Calculations on Cs2HfBr2I4 (C2/m) with GGA-PBEsol yield a volume of 40.3 Å³/atom.

Experimentally, unstrained ZnSe (F-43m) has a volume of 22.76 Å³/atom (diffraction). Calculations on ZnSe (uniaxial [110] strain of +3%) with PET-OMat-S+D3(BJ) (machine-learned potential) yield a volume of 22.9 Å³/atom.

With GGA-PBEsol, we obtain for C2GeSi5 (P3m1) a volume of 14.5 Å³/atom.

Calculations on ZrAuGa (P6₃/mmc, no. 194) with SCAN+rVV10 yield a volume of 17.7 Å³/atom.

With r²SCAN+rVV10, we obtain for CdI2-type PtO₂ a volume of 11.3 Å³/atom.

Calculations on Cd3STe2 (P3m1) with PET-OMat-S (machine-learned potential) yield a volume of 32.8 Å³/atom.

With GGA-PBEsol, we obtain for Ba4ZnIn (P4/mmm) a volume of 42.5 Å³/atom.

With BLYP, we obtain for W6SiAs (Pm-3) a volume of 16.1 Å³/atom.

Experiment gives unstrained PtSn (P63/mmc) a volume of 19.81 Å³/atom (diffraction). Calculations on hexagonal PtSn (+1.5% equibiaxial strain in (0001)) with HISS yield a volume of 20.4 Å³/atom.

With GGA-PBEsol, we obtain for Lu₂SiGeS₂ (P-4m2, no. 115) a volume of 18.6 Å³/atom.

With r²SCAN, we obtain for Cd₂Mg₂SSe₃ (P3m1, no. 156) a volume of 26.7 Å³/atom.

Calculations on Sn2GeSi (Pmm2) (-1.5% uniaxial strain along [010]) with SevenNet-0 (machine-learned potential) (remark: doubtful: it relaxed to a cell whose proportions differ from the given one's by over 8%) yield a volume of 28.2 Å³/atom.